Computed values

vdW-DF3-opt1 run on BiInSb2S3Te3 (Pm) finished: calculated electronic band gap = 0.2 eV
hybrid DFT (HSE06) run on Al4BAs3Sb2 (Cm) finished: calculated electronic band gap = 1.2 eV
GW (G₀W₀@r2SCAN) run on MnLiRb2H6 (P-3m1) finished: calculated electronic band gap = 2.5 eV
GFN1-xTB (tight binding) run on 3R-MoSe2 (R3m), +2% uniaxial strain along [0001], other dimensions held (remark: doubtful: it relaxed to a cell whose proportions differ from the given one's by over 8%) finished: calculated electronic band gap = 1.0 eV [experiment: MoSe2 (3-layer polytype, R3m): optical gap 1.4 eV (nanostructure, 2 layers, 4 K, photoluminescence)]
GW (G₀W₀@PBE) run on HfSn4S4Se6 (P3m1), +2% biaxial strain in the (0001) plane finished: calculated electronic band gap = 1.3 eV
hybrid DFT (HSE06) run on Pb2Cu2Ce (I4/mmm) finished: calculated electronic band gap = 0.0 eV
DFT-PBEsol run on IrBiF6 (R-3) finished: calculated electronic band gap = 1.5 eV
DFT (r2SCAN) run on pyrochlore bismuth pyrostannate (Fd-3m), -2% uniaxial strain along [110] finished: calculated electronic band gap = 3.1 eV [experiment: unstrained Bi2Sn2O7 (phase not stated): optical gap 2.75 eV (Tauc plot, hydrothermal powder, UV-vis diffuse reflectance)]
DFT (r2SCAN) run on MgSnSSe (P2/m), at 9 GPa finished: calculated electronic band gap = 0.0 eV
hybrid DFT (HSE06) run on A15 trichromium silicide finished: calculated electronic band gap = 0.0 eV [experiment: band gap 0 eV (A15, metallic, no gap)]
DSH run on SbSeI (P63mc) finished: calculated electronic band gap = 1.8 eV [experiment: SbSeI (Pnma): band gap 1.66 eV (indirect)]
hybrid DFT (HSE06) run on RuRhNiAg (Cmm2), on the lattice of RuRhNiCu finished: calculated electronic band gap = 0.0 eV
DFT-PBEsol run on Al5AgW2Nb (C2), -1% biaxial strain in the (100) plane (remark: doubtful: it relaxed to a cell whose proportions differ from the given one's by over 8%) finished: calculated electronic band gap = 0.0 eV
HSE06+D3(BJ) run on 1T-titanium ditelluride (P-3m1), -2% biaxial strain in the (11-20) plane finished: calculated electronic band gap = 0.0 eV [experiment: unstrained TiTe2 (P-3m1): band gap 0 eV (metallic, no gap)]
MS-B86bl run on SnCdF6 (R-3) finished: calculated electronic band gap = 4.4 eV
DFT (r2SCAN) run on ZrTaNb (P3m1), -1.2% biaxial strain in the (0001) plane finished: calculated electronic band gap = 0.0 eV
hybrid DFT (HSE06) run on NiAs-type AlP (P63/mmc), -0.75% biaxial strain in the (11-20) plane finished: calculated electronic band gap = 0.0 eV [experiment: unstrained AlP (F-43m): band gap 2.45 eV (300 K, indirect)]
DFT (r2SCAN) run on Ti2CrSi6 (C222), on the lattice of V2CrSi6 finished: calculated electronic band gap = 0.0 eV
r2SCAN+rVV10 run on NbHfS4 (P-3m1) finished: calculated electronic band gap = 0.0 eV
DFT (LDA) run on TiSTe (P2/m) finished: calculated electronic band gap = 0.0 eV
hybrid DFT (HSE06) run on Sn2In4Ag2Au3Cu (Pmm2) finished: calculated electronic band gap = 0.0 eV
rVV10 run on V2TiReS8 (Pm) finished: calculated electronic band gap = 0.0 eV
r2SCAN+D3(BJ) run on TiAsSe4 (P2/m), on the lattice of TiAsS4 finished: calculated electronic band gap = 0.0 eV
LDA (VWN) run on TmAgS2 (R-3m), on the lattice of KTmS2 finished: calculated electronic band gap = 0.0 eV